DFT results

Compound, Symmetry, Case, lab value, Theory, Remark, Result
CaAlBSnO6, R3, -, -, PBE, doubtful: it includes the strain energy of another functional's geometry, CaB2SnO6–CaAl2SnO6 mixing energy (R-3 endmembers as reference) 158.1 meV per atom
BiSbSe2Te, R3m, "2D sheet, 3 layers thick", "bulk BiSbSe2Te (alloy, R-3m): band gap = 0.16 eV (300 K, onset of infrared transmittance)", HSE06@PBE, -, calculated minimum direct band gap 0.850 eV